DFT results

Calculations on Ba3Au4In2 (C2/m) with PET-OMAD-S (machine-learned potential) yield a cell volume per atom of 28 Å³/atom.
Calculations on orthorhombic magnesium orthotitanate (Imma) with rigid-ion Morse (force field) yield a cell volume per atom of 11 Å³/atom.
With r²SCAN, we obtain for rhombohedral AlGa4In2Sb7 (R3m) (+4.5% biaxial strain in the (11-20) plane) a cell volume per atom of 33 Å³/atom.
Calculations on tetragonal Au6LaSi2 (P4/mmm) (+1.6% biaxial strain in the (001) plane) with HSE yield a cell volume per atom of 19 Å³/atom.
Calculations on tetragonal SiW (P4/nmm) with GGA-PBEsol yield a cell volume per atom of 14 Å³/atom.
With r2SCAN+D3(BJ), we obtain for NaHTe (P4/nmm) a cell volume per atom of 25 Å³/atom.
With r2SCAN+rVV10, we obtain for monoclinic Te6TiVZr (Cm) a cell volume per atom of 28 Å³/atom.
With r²SCAN, we obtain for orthorhombic Ni2Pd3PtSi3 (Amm2) (+0.75% biaxial strain in the (001) plane) a cell volume per atom of 13 Å³/atom.
Calculations on tetragonal AuNi9Sn2 (P4/mmm) with r²SCAN (remark: doubtful) yield a cell volume per atom of 12 Å³/atom.
With r²SCAN, we obtain for orthorhombic GeSc4Te3 (Cmmm) (Cmmm order) a cell volume per atom of 25 Å³/atom.
With GGA-PBEsol, we obtain for Cd5Hg2Se7 (R3m) a cell volume per atom of 28 Å³/atom.
With GGA-PBEsol, we obtain for YBrClI (P-1) a cell volume per atom of 30 Å³/atom.
With GGA-PBEsol, we obtain for In4Ga3AlAs8 (P-4m2) (+3% uniaxial strain along [110]) a cell volume per atom of 26 Å³/atom.
With LDA, we obtain for BiO2 (I41/amd) a cell volume per atom of 18 Å³/atom. When BiO2 (P21/m) is measured, the volume is 23.80 Å³/atom (298 K, diffraction).
With r2SCAN+rVV10, we obtain for tetragonal CuNiTi4 (P4/mmm) a cell volume per atom of 15 Å³/atom.
Calculations on rhombohedral CdPbSTe (R3m) (at 1 GPa) with r²SCAN yield a cell volume per atom of 27 Å³/atom.
With LDA, we obtain for tetragonal Pd6Si (P4/mmm) a cell volume per atom of 14 Å³/atom.
Calculations on tetragonal AuPdTa6 (P4/mmm) with r²SCAN yield a cell volume per atom of 18 Å³/atom.
With GGA-PBEsol, we obtain for trigonal Co6Ge2Sc3U (P3m1) (+2% biaxial strain in the (0001) plane) a cell volume per atom of 14 Å³/atom.
Calculations on orthorhombic Al5Ir6Si (Cmmm) with r²SCAN yield a cell volume per atom of 13 Å³/atom.
Calculations on tetragonal F6K2NaZn (I4/m) with MS0 yield a cell volume per atom of 14 Å³/atom.
With rigid-ion Morse (force field), we obtain for NaCl-type barium oxide a cell volume per atom of 21 Å³/atom.
With PET-OMat-S (machine-learned potential), we obtain for rhombohedral CdO6Sc2Sn (R3) (-0.5% uniaxial strain along [0001]) a cell volume per atom of 13 Å³/atom.
Calculations on Rb4TeSSe4 (Cm) (+1.6% biaxial strain in the (100) plane) with r²SCAN yield a cell volume per atom of 36 Å³/atom.
Calculations on cubic xenon (Fm-3m) with rVV10 yield a cell volume per atom of 54 Å³/atom.
Calculations on trigonal MgTe3Zn2 (P-3m1) with GGA-PBEsol yield a cell volume per atom of 24 Å³/atom.
Calculations on Ba2BiTaO6 (C2/m) (-3% uniaxial strain along [010]) with r²SCAN yield a cell volume per atom of 16 Å³/atom.
Calculations on tetragonal C4CoHgN4Se4 (I-4) (-1.6% biaxial strain in the (001) plane) with PET-OMat-S+D3(BJ) (machine-learned potential) (remark: doubtful: it relaxed to a cell whose proportions differ from the given one's by over 8%) yield a cell volume per atom of 21 Å³/atom. In the lab, unstrained C4CoHgN4Se4 (I-4) shows a volume of 21.00 Å³/atom (213 K, diffraction).
Calculations on BiSb3Se3 (R-3m) with optPBE-vdW yield a cell volume per atom of 31 Å³/atom.
With PET-OMAD-S (machine-learned potential), we obtain for trigonal ordered AgCl0.5I0.5 (P3m1) (+1.5% uniaxial strain along [11-20]) a cell volume per atom of 30 Å³/atom.
With rev-vdW-DF2, we obtain for IrPO2F6 (Cmmm) a cell volume per atom of 13 Å³/atom.
Calculations on orthorhombic HfNb2Pd15Si3 (Cmmm) (-0.8% uniaxial strain along [010]) with GGA-PBEsol yield a cell volume per atom of 15 Å³/atom.